Q: What does DFT-LDA give for InCl [Cmcm] (-0.75% biaxial strain in the (001) plane)?
A: The energy relative to the unstrained cell is 0.487 meV/atom and the mean in-plane stress, positive in tension is -0.196 GPa.

Q: What does HSE give for RuPtZnAl [F4̄3m]?
A: The lowest optical phonon at the zone centre (negative if imaginary) is 179.7 cm⁻¹.

Task: estimate the HISS result for MnCo3Ga4 [P4/mmm] (+2% uniaxial strain along [001]).
Answer: net moment 1.0 μB per atom

Q: What does r2SCAN+D3(BJ) give for TaGa [Cmcm]?
A: The volume is 16 Å³ per atom.

Task: estimate the HSE result for HgZn₅S₄Te₂ [R3] (+3% shear strain between [11-20] and [0001]).
Answer: calculated band gap 1.5 eV

Q: What does r²SCAN give for C54-TiSi₂ (-2.4% biaxial strain in the (001) plane)?
A: The volume is 13 Å³ per atom.
Experimentally, unstrained TiSi2 (Fddd) has a volume of 14.14 Å³/atom (diffraction).

Q: What does GGA-PBEsol give for MgHfO₃ [R3c]?
A: The volume is 11 Å³ per atom.

Task: estimate the vdW-DF2 result for Lu₄N₃ [I4/mmm].
Answer: volume 16 Å³ per atom

Q: What does HSE give for Mg₂Ge [P4/nmm] (remark: doubtful: it includes the strain energy of another functional's geometry)?
A: The energy of formation is -0.2 eV per atom.
Measurements on Mg2Ge (CaF2 type (C1), Fm-3m) find a formation enthalpy of -115 kJ/mol (298 K).

Q: What does GGA-PBEsol give for Y₂La₂O [P4/mmm] (on the lattice of Y2Sc2O)?
A: The calculated band gap is 0.0 eV.

Task: estimate the r2SCAN+D3(BJ) result for IBr [P21/c] (at 4 GPa).
Answer: lowest optical phonon at the zone centre (negative if imaginary) 26.88 cm⁻¹

Task: estimate the EAM (force field) result for W₂Al [P3̄m1].
Answer: bulk modulus 207 GPa

Task: estimate the CAM-B3LYP result for β-GaSe [P6₃/mmc] (+1.5% uniaxial strain along [1-100]).
Answer: calculated smallest direct gap 4.194 eV
Measurements on unstrained GaSe (P63/mmc) find a smallest direct gap of 1.97 eV (powder, diffuse reflectance).

Q: What does GGA-PBEsol give for SnC [P4₂/mnm] (-0.5% uniaxial strain along [001])?
A: The volume is 17 Å³ per atom.

Q: What does DSH give for CsRb₂KS₂ [P4̄m2] (+3.6% uniaxial strain along [100])?
A: The calculated band gap is 4.3 eV.

Q: What does WC give for LiCuAl₂Se₄ [I4̄2m]?
A: The calculated band gap is 1.3 eV.